Simulation summary

compound & space group & functional & result & measured \\
\hline
H3CO–Si–CH2–Si(O)–NH2 dimer configuration (strain = +0.2%) & - & PBE & strain and crowding energy 1.18 eV per dimer & - \\
Ga2Th & I41/amd & r²SCAN+rVV10 & formation energy -0.7 eV/atom & formation enthalpy -165.3 kJ/mol (298.15 K, high-temperature gallium solution calorimetry) \\